Simulation summary

With DFT-PBEsol, we obtain for C3 Hf2 N1 Zr2 (R-3m) a cell volume per atom of 12 Å³ per atom.
Calculations on Pt2SSe3 (Pm) with rev-vdW-DF2 yield a cell volume per atom of 20 Å³ per atom.
Experiment gives AlSb (F-43m) a volume of 28.86 Å³/atom (diffraction). With PBE+D3(BJ), we obtain for the aluminum antimonide AlSb (R-3m) a cell volume per atom of 22 Å³ per atom.
With DFT-PBE, we obtain for Ge1 Pb3 Sn2 (P3m1) a cell volume per atom of 38 Å³ per atom.